First-principles data

crystal, symmetry, case, theory, result, lab value
tetragonal Ni₃Co₃IrMo, No. 115, "neutral Mo vacancy (V_Mo), 32-site supercell", r²SCAN+rVV10, density of states within about 0.4 eV of the Fermi level 0.966 states/eV per atom; spin polarisation near the Fermi level -23.15 %; net spin moment of the cell 26.99 μB; largest spin moment on one atom 1.950 μB, -
D03 triiron silicide, -, "Zr dopant on a Fe site (Zr_Fe) (next to 4 Fe and 4 Si), site fraction 1/24", BEEF-vdW, density of states within about 0.4 eV of the Fermi level 0.844 states/eV per atom; spin polarisation near the Fermi level -16.38 %; net spin moment of the cell 41.67 μB; largest spin moment on one atom 2.518 μB, -
trirutile V₂WO₆, -, -, HSE06, density of states within about 0.4 eV of the Fermi level 0.000 states/eV per atom; largest spin moment on one atom 1.650 μB, "ordered moment 0.9 μB (for V, neutron powder diffraction)"
Ba3AlSb2O9, P-3m1, "C substituting for O (next to 2 Sb), 1 in 18", HSE06, density of states within about 0.4 eV of the Fermi level 0.057 states/eV per atom, -
orthorhombic Au₃Ba₂Ge, No. 25, "neutral Ba vacancy (V_Ba) (next to 8 Au and 4 Ge), 24-site supercell", HSE06, density of states within about 0.4 eV of the Fermi level 0.371 states/eV per atom, -
Cu3Au-type Pt₃Ti, -, -, HSE12s, density of states within about 0.4 eV of the Fermi level 0.352 states/eV per atom, -
hexagonal CrMo₂VN₄, No. 187, "Ti dopant on a Mo site (Ti_Mo), site fraction 1/8", HSE06, density of states within about 0.4 eV of the Fermi level 0.328 states/eV per atom, -
Ta2WTiC4, Cmmm, "neutral Ta-on-W antisite, 32-atom cell", r2SCAN, density of states within about 0.4 eV of the Fermi level 0.309 states/eV per atom, -